First-principles data

## ordered Ge0.25Sn0.75O2 (R3m, #160)
PBEsol results
formation energy: -1.3 eV per atom

## CdBiS2Cl (Pnma, #62)
MACE-MPA-0+D3(BJ) (machine-learned potential) results
formation energy: -0.8 eV per atom

## BaAl2P2 (P6_3/mmc, #194)
BLYP results
formation energy: -0.9 eV per atom

## Ni4BiAs3P4 (P1)
AM05 results
remark: doubtful: it includes the strain energy of another functional's geometry
formation energy: -0.3 eV per atom

## ordered LaPt2Ga1.5Al1.5 (P6/mmm, #191)
PBE results
remark: doubtful: it includes the strain energy of another functional's geometry
formation energy: -0.9 eV per atom

## ordered Sn0.375Si0.125Ge0.5 (P-43m, #215)
PBEsol results
formation energy: 0.1 eV per atom

## ordered Mg0.5Zn0.5TiO3 (R3, #146)
LDA results
remark: doubtful: it includes the strain energy of another functional's geometry
formation energy: -3.0 eV per atom

## ordered CsMgCl1.5I1.5 (Pm, #6)
PBEsol results
formation energy: -1.7 eV per atom

## AlInGa2S6 (R3)
PBE results
formation energy: -0.6 eV per atom

## 2H-silver cobaltite (P6_3/mmc, #194)
PBE results
formation energy: -0.8 eV per atom

## ThSbTe (P4/nmm, #129)
r2SCAN+SOC results
remark: doubtful: it includes the strain energy of another functional's geometry
formation energy: -1.2 eV per atom

## GaSBr (Pmmn, #59)
rev-vdW-DF2 results
formation energy: -0.8 eV per atom

## PtNiSi2 (Pmc21)
LDA results
remark: doubtful: it includes the strain energy of another functional's geometry
formation energy: -0.7 eV per atom

## Cu2Sb-type manganese aluminum germanide
SevenNet-0 (machine-learned potential) results
formation energy: -0.2 eV per atom

## ordered Sn0.75Si0.25C (P-43m, #215)
r²SCAN results
formation energy: 0.5 eV per atom

## TiGeSi (F222, #22)
SevenNet-l3i5 (machine-learned potential) results
formation energy: -0.5 eV per atom

## InSbTe3 (R3m, #160)
PET-MAD-S 1.6 (machine-learned potential) results
remark: doubtful: it includes the strain energy of another functional's geometry
formation energy: -0.3 eV per atom

## GeSb2Te4 (R3m), sheet, 1 layer
PET-OMAD-S (machine-learned potential) results
remark: doubtful: it includes the strain energy of another functional's geometry
formation energy: -0.1 eV per atom

## ordered TiVSi0.5Ge1.5 (Fmm2, #42)
TPSS results
remark: doubtful: it includes the strain energy of another functional's geometry
formation energy: -0.4 eV per atom

## InGaP2 (P3m1)
PBEsol results
formation energy: -0.3 eV per atom

## ordered YSc0.5In0.25Ga0.25N2 (Cm, #8)
PET-OMat-S (machine-learned potential) results
formation energy: -1.3 eV per atom

## GaAlS3 (C2/m)
PET-OMAD-S (machine-learned potential) results
formation energy: -0.9 eV per atom

## cobalt tribromide (P6_3/mcm, #193)
PET-OMat-S (machine-learned potential) results
remark: doubtful: it includes the strain energy of another functional's geometry
formation energy: -0.5 eV per atom

## molybdenum(IV) telluride (P2_1/m, #11)
PET-MAD-S 1.6 (machine-learned potential) results
remark: doubtful: it includes the strain energy of another functional's geometry
formation energy: -0.3 eV per atom
measured: formation enthalpy = -84 kJ/mol (powder, 298.15 K, quoted from O'Hare and Hope)

## bismuth(III) iodide, nanosheet
PET-OMat-S (machine-learned potential) results
formation energy: -0.6 eV per atom

## LaAgZnAs2 (P3m1)
PBEsol results
formation energy: -0.7 eV per atom

## NbW3S8 (Pm, #6)
r²SCAN results
remark: doubtful: it includes the strain energy of another functional's geometry
formation energy: -0.8 eV per atom

## Nb4PBr (P4mm, #99)
PBE results
formation energy: -0.3 eV per atom

## SiGeO4 (Cmmm)
MACE-MPA-0 (machine-learned potential) results
formation energy: -2.3 eV per atom

## ordered Sn0.5Ge0.2Si0.3 (R3m, #160)
PBEsol results
formation energy: 0.2 eV per atom

## TiTaSi4 (P2/c)
PET-OMAD-S (machine-learned potential) results
formation energy: -0.6 eV per atom

## NaTh3 (Pm-3m)
r²SCAN results
formation energy: 0.4 eV per atom